Computed values

When Ti4FeIr2Cu in R-3m, No. 166 is calculated with GGA-PBEsol, the density is 10.33 g/cm³, the mean distance to the nearest neighbour is 2.596 Å, the lattice constant a is 4.291 Å, the lattice constant c is 21.03 Å and the mean distance from the Cu site to its 8 nearest neighbours is 2.649 Å.

We ran PBE+U on Gd3Pt3Ga8 in Immm, No. 71 and found that its volume is 18.8 Å³ per atom.

When ordered Al0.5Ga0.5N in P4/mmm, No. 123 (constrained to the ScGaN2 lattice) is calculated with HSEsol, the calculated smallest direct gap is 1.952 eV.

When YbMn2Sb2 in P-3m1, No. 164 is calculated with GGA-PBEsol (remark: doubtful), the density of states within about 0.2 eV of the Fermi level is 0.303 states/eV per atom.

When FeCoNi2 in R-3m (-0.5% biaxial strain in the (0001) plane) is calculated with EAM (force field), the volume is 11.0 Å³ per atom.

We ran MACE-MPA-0 (machine-learned potential) on AlC in P63/mmc, No. 194 (remark: without LO-TO splitting) and found that its top optical phonon is 530 cm⁻¹.

When BiPb in R-3m is calculated with PET-OMAD-S (machine-learned potential) (remark: without LO-TO splitting), the top optical phonon is 72 cm⁻¹.

We ran PET-OMat-S+D3(BJ) (machine-learned potential) on ordered Ge1.5Si1.5N4 in R3, No. 146 and found that its lowest optical phonon at the zone centre (negative if imaginary) is 167.5 cm⁻¹.

We ran GGA-PBEsol on La3ScO6 in R3 and found that its energy of formation is -3.49 eV per atom.

When Mg3Sb2 (magnesium antimonide) in Pn-3m, No. 224 is calculated with MACE-MPA-0 (machine-learned potential), the volume is 29.9 Å³ per atom. When Mg3Sb2 (P-3m1) is measured, the volume is 26.18 Å³/atom (diffraction).

We ran optB88-vdW on PbSiGe2 in R3m, No. 160 and found that its density of states within about 0.2 eV of the Fermi level is 0.145 states/eV per atom.

We ran LDA on Mn5Se8 in C2/m, No. 12 (remark: doubtful: it includes the strain energy of another functional's geometry) and found that its energy of formation is -0.34 eV per atom.

When TiO2 in Pnma (+3% biaxial strain in the (010) plane) is calculated with MACE-MPA-0 (machine-learned potential) (remark: doubtful), the volume is 17.9 Å³ per atom. Experiment gives unstrained TiO2 (P42/mnm) a volume of 10.39 Å³/atom (300 K, diffraction).

We ran r²SCAN+rVV10 on MoSeTe in P-6m2, No. 187 (shear strain of +1.5% between the [11-20] and [0001] directions) and found that its lowest optical phonon at the zone centre (negative if imaginary) is 23.88 cm⁻¹.

When ordered Sc0.25Ga0.25Al0.5N in P-42m, No. 111 is calculated with SevenNet-0+D3(BJ) (machine-learned potential), the volume is 11.6 Å³ per atom.

We ran GGA-PBEsol on NiO in P42/mmc (+2% uniaxial strain along [100], other dimensions held) and found that its lowest optical phonon at the zone centre (negative if imaginary) is 211.1 cm⁻¹.

When WTiSi2 in Pmm2, No. 25 (-1% biaxial strain parallel to (001)) is calculated with GGA-PBEsol, the calculated band gap is 0.00 eV.

When Nb6BiSb in Pm-3 (-1.5% biaxial strain in the (001) plane) is calculated with PET-OMAD-S (machine-learned potential), the energy relative to the unstrained cell is 8.664 meV/atom and the mean in-plane stress, positive in tension is -5.145 GPa.

When Ni3AgInBi in P3m1, No. 156 is calculated with PET-OMat-S (machine-learned potential) (remark: without LO-TO splitting), the top optical phonon is 187 cm⁻¹.

When BaMg2Bi2 in P-3m1, No. 164 (-3% biaxial strain parallel to (0001)) is calculated with GGA-PBE (remark: without LO-TO splitting), the top optical phonon is 224 cm⁻¹.

When W2MoN3 in Imm2 (+2.4% biaxial strain in the (001) plane, other dimensions held) is calculated with r²SCAN, the density of states within about 0.4 eV of the Fermi level is 0.564 states/eV per atom, the energy relative to the unstrained cell is 31.63 meV/atom and the mean in-plane stress, positive in tension is 19.72 GPa.

We ran WC on ZnMn2Se4 in Fd-3m, No. 227 (remark: doubtful: it includes the strain energy of another functional's geometry) and found that its energy of formation is -0.46 eV per atom.

When LaYCr2O6 in R3 is calculated with r²SCAN+rVV10 (remark: doubtful: it includes the strain energy of another functional's geometry), the energy of formation is -3.25 eV per atom.

When WCoSi in Pnma, No. 62 is calculated with GGA-PBEsol, the energy of formation is -0.45 eV per atom.

When HfSiO4 in I-4m2 is calculated with GW (G0W0@PBE), the calculated smallest direct gap is 6.096 eV.

When Zn3SSe2 in I-4m2, No. 119 is calculated with Stillinger-Weber (force field) (remark: without LO-TO splitting), the top optical phonon is 436 cm⁻¹.

When ordered Mg0.5Zn0.5Se in R3m, No. 160 (+1.5% biaxial strain parallel to (0001)) is calculated with PET-MAD-S 1.6 (machine-learned potential), the lowest optical phonon at the zone centre (negative if imaginary) is 57.26 cm⁻¹.

When AlB2-type TaB2 in P6/mmm (+1.5% biaxial strain in the (0001) plane) is calculated with GGA-PBE, the lowest optical phonon at the zone centre (negative if imaginary) is 386.6 cm⁻¹.

We ran MACE-MPA-0 (machine-learned potential) on TaNb3P4 in Imm2 and found that its shear modulus (Hill average) is 112.9 GPa, its Young's modulus (Hill average) is 283.7 GPa, its Poisson's ratio (Hill average) is 0.256, its longitudinal speed of sound in a polycrystal is 6.638 km/s, its transverse speed of sound in a polycrystal is 3.800 km/s and its elastic Debye temperature is 504.2 K.

When ordered Ge0.2Si0.8C in P3m1, No. 156 is calculated with GGA-PBEsol, the density is 3.819 g/cm³, the mean distance to the nearest neighbour is 1.895 Å, the lattice constant a is 3.109 Å, the lattice constant c is 12.72 Å and the mean distance from the Ge site to its 4 nearest neighbours is 1.942 Å.

When AsSbSTe2 in R3m, No. 160 is calculated with optB88-vdW, the energy of formation is -0.15 eV per atom.

We ran PBEsol+U on IrV3O6 in R3m, No. 160 and found that its density of states within about 0.2 eV of the Fermi level is 0.502 states/eV per atom.